Calculated properties

[PBEsol] TiTaNi3Al3 in R3m, rhombohedral: volume = 13.5 Å³ per atom
[GFN1-xTB (tight binding)] rock-salt vanadium(IV) carbide, +0.8% biaxial strain in the (001) plane: volume = 8.9 Å³ per atom [expt.: unstrained VC (Fm-3m): volume = 9.14 Å³/atom (diffraction)]
[PBE] Al2AsSb in R3m, rhombohedral, +0.75% biaxial strain in the (0001) plane: volume = 27.1 Å³ per atom
[RPBE] NiV2 in Fm-3m, cubic: volume = 14.9 Å³ per atom
[PET-MAD-S 1.6 (machine-learned potential)] cubic BaMoO3, at 6 GPa: volume = 12.8 Å³ per atom
[PET-OMat-S (machine-learned potential)] CaCNP in R3m, rhombohedral: volume = 20.4 Å³ per atom
[PET-OMAD-S+D3(BJ) (machine-learned potential)] SnSe2 in Ibam, +1.5% uniaxial strain along [100]: volume = 28.4 Å³ per atom [expt.: unstrained SnSe2 (P-3m1): volume = 25.73 Å³/atom (diffraction)]
[PET-MAD-S 1.6 (machine-learned potential)] HfTaC2 in P2/m, monoclinic, P4/mmm order: volume = 11.7 Å³ per atom
[PBEsol] cubic perovskite lead metastannate, at 6 GPa: volume = 13.1 Å³ per atom [expt.: PbSnO3 (Fd-3m) at ambient pressure: volume = 15.39 Å³/atom (diffraction)]
[rev-vdW-DF2] NbW2VSi5 in Cm, monoclinic: volume = 14.2 Å³ per atom
[GFN1-xTB (tight binding)] GeSi5 in C2/m, monoclinic, -0.5% uniaxial strain along [001]: volume = 22.3 Å³ per atom
[PBE] Ga3N2As in I-4m2, tetragonal: volume = 15.1 Å³ per atom
[PET-OMat-S (machine-learned potential)] rhombohedral chromic sulfide (remark: not the ground state): volume = 17.1 Å³ per atom
[PBE] HfTiN2 in Pmmn, orthorhombic, -1.5% biaxial strain in the (001) plane: volume = 10.5 Å³ per atom
[PBEsol] LaPd2Ge2 in I4/mmm, tetragonal, -3% uniaxial strain along [001]: volume = 18.9 Å³ per atom
[PET-OMAD-S (machine-learned potential)] Cs2TiBrI5 in I4mm, tetragonal: volume = 39.3 Å³ per atom